DFT results

Q: What does SevenNet-0 (machine-learned potential) give for ZnO (P3m1)?
A: The volume is 12.4 Å³/atom.
Measurements on ZnO (P63mc) find a volume of 11.80 Å³/atom (diffraction).

Task: estimate the r2SCAN result for TiAs (P63/mmc) (+4.5% uniaxial strain along [11-20]).
Answer: volume 17.6 Å³/atom

Task: estimate the PET-OMAD-S (machine-learned potential) result for IrLiRb₂Br₆ (P3̄m1).
Answer: volume 29.8 Å³/atom

Task: estimate the HSE06 result for VTiO₄ (Pnc2).
Answer: volume 9.8 Å³/atom

Q: What does LDA give for AlAuS₂ (C2)?
A: The volume is 20.4 Å³/atom.

Q: What does r2SCAN50 give for ZnAu₂GeS₄ (I4̄2m)?
A: The volume is 20.9 Å³/atom.

Task: estimate the r2SCAN+rVV10 result for Fe9Al2Zn (P-3m1).
Answer: volume 12.0 Å³/atom

Q: What does r2SCAN+D3(BJ)-ATM give for AgLiAu₆ (Cmmm)?
A: The volume is 16.8 Å³/atom.